First-principles data

r²SCAN gives La2Pd3Cd14 (R-3m) a net magnetization of 0.00 μB/atom.

the learned potential PET-MAD, at its own relaxed structure and not DFT's predicts that Hf5Te3 (P63/mcm, No. 193) has a MLIP-relaxed volume of 21.90 Å3/atom, a formation energy ΔEf predicted by a machine-learned interatomic potential (MLIP) for its own relaxed structure of -0.338 eV/atom and an energy above the convex hull after relaxation with a machine-learned potential alone of 318 meV/atom.

HSEsol predicts that AlCs2H3 (P-3m1, No. 164) has a ΔHf of -0.21 eV/atom.

r2SCAN+rVV10 predicts that Cr2Li7O2F9 (C2/m, No. 12) has a ΔHf of -2.99 eV/atom.

GW (G0W0@r2SCAN) predicts that CaLa2S4 (calcium lanthanum sulfide) (Pbam, No. 55) (start: r²SCAN) has a calculated VBM–CBM gap of 2.65 eV. When CaLa2S4 (Th3P4 type, I-43d) is measured, the band gap is 2.7 eV (powder).

HSE06 predicts that Cr2O3F (Amm2, No. 38) has a maximum local moment m_max of 2.36 μ_B, a magnetization of 0.98 T and an energy by which FM order is favored over the best competing order of 2 meV per magnetic atom.

r2SCAN+U gives Fe2SrO4 (Cmcm, No. 63) a theoretical density of 5.45 g cm⁻³ and a ΔE vs. competing phases of 76 meV/atom.

r²SCAN predicts that MnMgS2 (Pbcn, No. 60) has a volume of 17.5 Å3/atom.

PBE gives Li6OS2 (Fm-3m, No. 225) a net magnetization of 0.00 μB/atom.

PBE predicts that K6AsI3 (R3) has a volume of 53.0 Å3/atom.

r²SCAN gives YCaNaF6 (Imm2, No. 44) a calculated VBM–CBM gap of 7.82 eV.

r²SCAN predicts that ZnLi2S2 (P3m1, No. 156) has a volume of 16.5 Å3/atom.

PBEsol predicts that NaTaNi2Sb2 (R3m) has a theoretical density of 8.55 g cm⁻³ and a N(EF) of 0.14 per eV per atom.

r2SCAN disordered spins, mean field gives CoFeFrAs2 (P4/nmm, No. 129) (transition: Néel) a mean-field Néel temperature T_N from disordered spin configurations of 574 K.

PBE gives MnS2 (manganese disulfide) (P-4m2, No. 115) a net magnetization of 0.00 μB/atom.

PBE predicts that Ru3GdB2 (P6/mmm, No. 191) has a theoretical density of 10.02 g cm⁻³, a ΔE vs. competing phases of -5 meV/atom, an atomization energy per atom of 6.52 eV/atom and a N(EF) of 0.62 per eV per atom.

r²SCAN gives MgP2N4 (I-4, No. 82) an incompressibility of 156 GPa.

r²SCAN predicts that NiMnS2 (P-3m1) has a theoretical density of 4.79 g cm⁻³ and an atomization energy per atom of 4.24 eV/atom.

r²SCAN gives Ni2CoSc2Si5 (Ibam, No. 72) a modulus of rigidity (G) of 78 GPa and a tensile modulus of 201 GPa.

PBE gives CoTbSi2 (Cmcm, No. 63) a ΔHf of -0.76 eV/atom.

r²SCAN predicts that Li3AlN2 (I-42d) has a net magnetization of 0.00 μB/atom.

PBEsol gives Ag5Ti3Li2 (P4/nmm, No. 129) a net magnetization of 0.00 μB/atom.

PBE predicts that dolerophanite (copper oxysulfate) has a ΔHf of -0.90 eV/atom. Experiment gives it a formation enthalpy of -917 kJ/mol, or -1.188 eV/atom (powder, 298.15 K, HCl solution calorimetry).

r²SCAN predicts that Li7Ir6In3 (R-3m) has a calculated VBM–CBM gap of 0.00 eV.